Computed values

DFT-PBE run on TiVSi₂ (Cmmm), (010) face, 8.4 Å film (remark: doubtful: it includes the strain energy of another functional's geometry) finished: surface energy = 1.27 J/m^2
PBE+D3(BJ) run on GaS (R-3m) finished: theoretical lowest direct band-gap energy E_dir = 1.516 eV; vs lab value: GaS (3-layer polytype, R-3m): band gap = 2.55 eV (film, room-temperature photoluminescence)
DFT (LDA) run on BaAl₂P₂ (P6₃/mmc) finished: electronic density of states near the Fermi level (within about 0.4 eV) = 0.118 states/eV per atom
PBE+D3(BJ) run on WMoS2Se2 (Pm), sheet, 1 layer finished: cleavage energy Ecl = 0.53 J/m^2